Computed values

Si(SeO₄)₂ (C2/c) by r2SCAN+rVV10 → ρ 3.66 g/cc, E_compound − E_competing phases 178 meV per atom, E_coh per atom 4.08 eV/atom
FeIr₅ (C2/m) by r²SCAN → maximum atomic magnetic moment μ_max 3.17 μ_B, saturation magnetization 0.00 T, Fermi-level spin polarization magnitude 0.00 %, E(lowest non-FM order) − E(FM) -61 meV per magnetic atom
Pt₂NiGe (Fmmm) by anisotropic Eliashberg theory in r2SCAN → r2SCAN superconducting critical temperature from the anisotropic Eliashberg equations 0.0 K
InSbSe₃ (Pnma) by G0W0@r2SCAN → electron energy at the onset of rapid impact ionization from G0W0 4.99 eV, computed G0W0 band gap used for the impact ionization rates 1.60 eV, hole energy at the onset of rapid impact ionization from G₀W₀ 3.2 eV, G0W0 quasiparticle lifetime of electrons 15 eV above the conduction band minimum 0.54 fs; vs expt.: band gap = 0.92 eV (optical measurement)
orthorhombic CaGe₂O₅, (201) slab by r²SCAN → surface formation energy 1.08 J m-2
Er₂TeSe (R3m) by r2SCAN+rVV10 → ρ 8.95 g/cc, E_compound − E_competing phases -24 meV per atom, N(EF) 0.09 per eV per atom
YSc₄Zr (Amm2) by GGA-PBEsol → magnetic moment per atom 0.00 μB/atom
NdB6 (Pm-3m) by r2SCAN, from the optical spectrum → free-carrier plasma energy 5.92 eV
liebenbergite (Ni₂SiO₄) by r²SCAN → magnetic moment per atom 0.00 μB/atom
RbNbTeO₆ (Imma) by r²SCAN → average volume per atom 15.2 Å^3/atom
Ba2H2O (Ibam) by HSEsol → average volume per atom 23.7 Å^3/atom
C6O3N6 (P21), (101) surface by r2SCAN+rVV10 → surface formation energy 0.20 J m-2
Sc₂GeTe₄ (R3̄m), temperature: 600, bands: hse06, carriers: holes, doping: 19 by AMSET without the carriers' screening of phonons (r2SCAN's bands fitted to HSE06's, with spin-orbit coupling) → hole mobility at 600 K (AMSET) 20 cm²/(V s), hole drift mobility along the second-best axis at T = 600 K from AMSET 21 cm²/(V s), Fröhlich scattering fraction for holes in the impurity-free crystal at 600 K 98 %, inverse hole lifetime due to polar phonons in the impurity-free crystal at 600 K 171.1 per ps, AMSET carrier mobility at a p-type doping level of 10¹⁹ cm⁻³ and T = 600 K 19 cm²/(V s), hole conductivity σp from AMSET (10¹⁹ holes/cm³, 600 K) 31 S/cm
PrGaTe₂ (P2₁/m) by HSE06 (remark: 4f levels left out) → computed band gap 1.30 eV
Hf3SnO8 (P1) by HSE06 → computed minimum direct energy gap 5.37 eV, computed band gap with SOC 5.35 eV
Tb4O4S3 (Amm2) by r2SCANh (remark: without LO-TO splitting) → highest phonon wavenumber at q = 0 (without LO–TO splitting) 569 cm-1
V₅GaC₂ (P6₃/mmc) by r2SCAN+rVV10 → median-to-maximum ratio of the plasma frequencies along the three principal axes 1, solar absorptivity of a planar surface 43 %, T_vis (daylight, 10 nm thick film) 21 %, −ε′/ε″ (633 nm) 0.00, optical reflectance for 633 nm light 55 %, polarization-dependent reflectance difference (633 nm) 3 points
BaAgSF (P4/nmm) by r2SCAN+rVV10 → ρ 5.95 g/cc, E_compound − E_competing phases -51 meV per atom, E_coh per atom 4.64 eV/atom
GaZr₄Se₈ (F4̄3m) by r2SCAN+rVV10 → average volume per atom 24.3 Å^3/atom
β-Ag₃VO₄ by r2SCAN, without spin-orbit coupling, over all directions → electron effective mass m* 0.68 m_e
YBiO₃ (R3c) by HSE06 with spin-orbit coupling → fraction of the CBM spin texture along a single axis (HSE06) 97 %, HSE06 spin splitting at the conduction band minimum 554 meV, Eg (HSE06+SOC) 3.49 eV, VBM spin splitting (HSE06) 13 meV, CBM k-linear spin-splitting strength (HSE06+SOC) 1.45 eV Å, overall single-axis fraction of the CBM spin texture (HSE06) 97 %; vs expt.: YBiO3 (defective fluorite-type cubic, Fm-3m): smallest direct gap = 3.6 eV (film, spectroscopic ellipsometry and optical transmission)
Sb₄AsTe₇ (P3̄m1) by rev-vdW-DF2 → formation energy -0.06 eV/atom
MgZr₃Zn₄ (I4/mmm) by r2SCAN with the coupling to phonons → γ (r2SCAN) 8.42 mJ/(mol K²)
SrCuF₄ (I4/mcm), temperature: 300, mass of: Cu, mass: 16.0 by Boltzmann equation in the hybrid HSE06, with Cu's mass set to 16 → HSE06-BTE average phonon linewidth normalized by frequency at 300 K with mass substitution on one element 3.09 %, proportion of lattice thermal conductivity due to interband phonon tunnelling at 300 K (Boltzmann transport, HSE06, modified mass for one element) 8.25 %, four-phonon scattering fraction for heat-carrying phonons at 300 K (BTE, HSE06, one element's mass changed) 14.4 %, Λ50% of κL accumulation (300 K, BTE, HSE06, one element's mass changed) 17.3 nm